H3PO2 [P21, #4]; optB86b-vdW; formation energy: -1.00 eV per atom; vs observed: H3PO2 (P21212): formation enthalpy = -144.5 kcal/mol (relative to white phosphorus)
zircon-type PaGeO4; r2SCAN meta-GGA; magnetic moment: 0.00 μB per atom
Cs2Se [Pnma]; r2SCAN+rVV10; volume: 42.7 Å³ per atom
CaP2N4 [I-4, #82]; r2SCAN meta-GGA; volume: 12.0 Å³ per atom
Cu2TcO4Cl3 [P21]; r2SCAN meta-GGA; calculated band gap: 0.73 eV
barium rhodium silicide (BaRhSi) [P4/nmm, #129]; optB86b-vdW; magnetic moment: 0.00 μB per atom
zirconium tin germanide (Zr6Sn2Ge) [P-62m, #189]; r2SCAN meta-GGA; magnetic moment: 0.00 μB per atom
Ba3Lu2O6 [R-3c]; r2SCAN meta-GGA; density: 7.49 g/cm³; energy above competing phases: 12 meV/atom; cohesive energy: 6.17 eV/atom
zirconium niobium telluride (ZrNbTe) [P4/nmm, #129]; r2SCAN+D4; volume: 23.7 Å³ per atom
lithium copper ruthenium oxide (LiCuRu2O6) [Immm, #71], element: Li; PET-OMat, harmonic (on a structure that the potential relaxed and DFT didn't); lowest optical phonon at Γ (negative if imaginary) by a learned potential: -169 cm⁻¹; highest phonon at Γ without the LO shift by a learned potential: 619 cm⁻¹; lowest phonon among the waves that double the cell (negative if imaginary) by a learned potential: -167 cm⁻¹; most imaginary phonon (negative, or 0 if there is none) by a learned potential: -169 cm⁻¹; top of the phonon spectrum by a learned potential: 634 cm⁻¹
manganese chloride (MnCl2) [Pnnm, #58]; r2SCAN+U+rVV10; largest altermagnetic splitting: 0.39 eV; mean altermagnetic splitting: 0.089 eV; lead of the best altermagnetic order over the best other: 14.5 meV per magnetic atom
IrSbTe [P213, #198], start: r²SCAN; GW (G0W0 from r2SCAN); calculated band gap: 1.07 eV
potassium iron sulfide (K3FeS3) [C2/m, #12]; r2SCAN meta-GGA; largest atomic moment: 3.52 μB; magnetisation: 0.00 T; lead of parallel spins over the best other order: -160 meV per magnetic atom
calcium palladium silicide (CaPd3Si2) [Imma, #74]; r2SCAN meta-GGA; density: 6.87 g/cm³; cohesive energy: 4.77 eV/atom; states at Fermi level: 0.35 per eV per atom
B9O [Cmcm, #63]; r2SCAN meta-GGA; volume: 7.3 Å³ per atom
nickel cobalt oxide (NiCoO2) [R-3m, #166]; r2SCAN+U; largest atomic moment: 2.59 μB; magnetisation: 0.31 T; lead of parallel spins over the best other order: -86 meV per magnetic atom
RbAu4Te2 [P-3m1]; r2SCAN+rVV10; density: 9.47 g/cm³; energy above competing phases: 145 meV/atom; cohesive energy: 3.21 eV/atom; states at Fermi level: 0.52 per eV per atom
nickel aluminum sulfide (NiAl2S4) [P-3m1, #164]; r2SCAN meta-GGA; volume: 19.9 Å³ per atom
lutetium copper sulfide (LuCuS2) [P3m1, #156]; r2SCANh; calculated band gap: 2.33 eV
thallium copper tin sulfide (Tl2Cu2SnS4) [Ibam, #72]; r2SCAN+rVV10; density: 6.46 g/cm³; energy above competing phases: 31 meV/atom; cohesive energy: 3.61 eV/atom
sodium iron fluoride (NaFeF3) [Cmcm, #63]; r2SCAN meta-GGA; volume: 11.6 Å³ per atom; vs observed: volume = 11.95 Å³/atom (300 K, diffraction)
LiMgPtSn intermetallic [F-43m, #216]; DFT (PBE); formation energy: -0.66 eV per atom
TiO5S [P4/nmm, #129], without spin polarization; r2SCAN+U; volume: 11.6 Å³ per atom; vs observed: TiO5S (Pnma): volume = 12.95 Å³/atom (298 K, diffraction)
chalcopyrite CdSiAs2 [I-42d], gap: HSE06, wavelength: 589, thickness: 500; r2SCAN+rVV10 with independent particles and HSE06's gap; electronic permittivity by independent particles: 10.66; vs observed: electronic permittivity = 11.6 (in the basal plane)
CsIO3 [R3m, #160]; DFT (PBE); density: 4.61 g/cm³; energy above competing phases: -138 meV/atom; cohesive energy: 3.21 eV/atom; vs observed: CsIO3 (phase not stated): density = 4.85 g/cm³ (298 K)
Sc3Hf3CoGa2 intermetallic [P-62m, #189]; DFT (PBE); volume: 19.9 Å³ per atom
GaZn2PN4 [Pc, #7]; r2SCANh; calculated least direct gap: 4.14 eV; density: 5.64 g/cm³; energy above competing phases: -35 meV/atom
LiB2H7 [C2, #5]; DFT (PBE); density: 0.62 g/cm³; energy above competing phases: 55 meV/atom; cohesive energy: 3.19 eV/atom
BeIn2I6 [P1]; DFT (PBEsol); volume: 39.7 Å³ per atom
Ni6Sb2O11 [P-1, #2]; r2SCAN+U; magnetic moment: 0.00 μB per atom
CrGeTe3 [R-3, #148]; DFT (PBE); magnetic moment: 0.60 μB per atom; vs observed: saturation moment per atom = 0.6 μB (layered van der Waals honeycomb, single crystal, 2 K, isothermal magnetization)
EuOF [P4/nmm, #129]; r2SCAN meta-GGA; volume: 14.2 Å³ per atom